{"formula": "TmAl3B4O12", "sg": "R32", "xc": "r2SCAN", "maximum local spin moment [μ_B]": 1.954}
{"formula": "β-Sr2SiO4", "sg": "P21/c", "case": "Nb replacing Si, site fraction 1/4", "xc": "HSE06", "remark": "doubtful", "maximum local spin moment [μ_B]": 0.320}
{"formula": "Na2HSI", "sg": "P21/m", "case": "Cl substituting for S, 1 in 8", "xc": "PBEsol", "remark": "doubtful: two programs disagree under PBEsol", "maximum local spin moment [μ_B]": 0.543}
{"formula": "Co2RhRb2S4(110) surface", "sg": "Fmmm", "case": "9.8 Å thick film", "xc": "LDA", "maximum local spin moment [μ_B]": 1.865}
{"formula": "GdScO3", "sg": "Pnma", "xc": "PBEsol+SOC", "maximum local spin moment [μ_B]": 6.740, "maximum absolute site-resolved orbital moment m_orb [μ_B]": 0.017}
{"formula": "ZnCu5O8", "sg": "F-43m", "xc": "HSE12", "maximum local spin moment [μ_B]": 1.036}
{"formula": "MnCr2S4", "sg": "P-1", "xc": "PBEsol", "maximum local spin moment [μ_B]": 3.742, "measured": "MnCr2S4 (Fd-3m): ordered moment 4.7 μB (powder, for Mn, 4.2 K, neutron diffraction)"}
{"formula": "delafossite CoPdO2", "sg": "R-3m", "case": "Ru replacing Pd, site fraction 1/7", "xc": "HSE06", "remark": "doubtful: differences from other cells or methods may come from unequal k-meshes, smearings or other settings", "maximum local spin moment [μ_B]": 1.523}
{"formula": "calcite-type FeBO3", "xc": "r²SCAN+rVV10", "maximum local spin moment [μ_B]": 3.921, "measured": "ordered moment 4.7 μB (for Fe, 77 K)"}
{"formula": "In2Si2O7", "sg": "C2/m", "case": "W replacing In, site fraction 1/6", "xc": "r²SCAN+D3(BJ)-ATM", "remark": "doubtful: differences from other cells or methods may come from unequal k-meshes, smearings or other settings", "maximum local spin moment [μ_B]": 1.669}
{"formula": "VSnS4", "sg": "Pmn21", "case": "sheet, 2 layers", "xc": "HISS", "maximum local spin moment [μ_B]": 1.074}
{"formula": "CoAs2O6(10-11) surface", "sg": "P-31m", "case": "12.1 Å thick film", "xc": "r2SCAN", "remark": "not the ground state", "maximum local spin moment [μ_B]": 2.685}
{"formula": "UOTe", "sg": "P4/nmm", "xc": "OFR2", "maximum local spin moment [μ_B]": 2.001, "measured": "ordered moment 2.7 μB (for U, 78 K)"}
{"formula": "IrMnLiO6(11-20) surface", "sg": "P312", "case": "5.0 Å thick film", "xc": "PBEsol", "maximum local spin moment [μ_B]": 1.299}
{"formula": "MnCu6O8", "sg": "I4/mmm", "case": "Bi replacing Cu, site fraction 1/12", "xc": "r2SCAN", "remark": "doubtful: the result may have an error that comes from the set-up or the analysis", "maximum local spin moment [μ_B]": 3.683}
{"formula": "Rb2NiCl5", "sg": "I4mm", "case": "(100) surface, 7.0 Å film", "xc": "HISS", "maximum local spin moment [μ_B]": 1.069}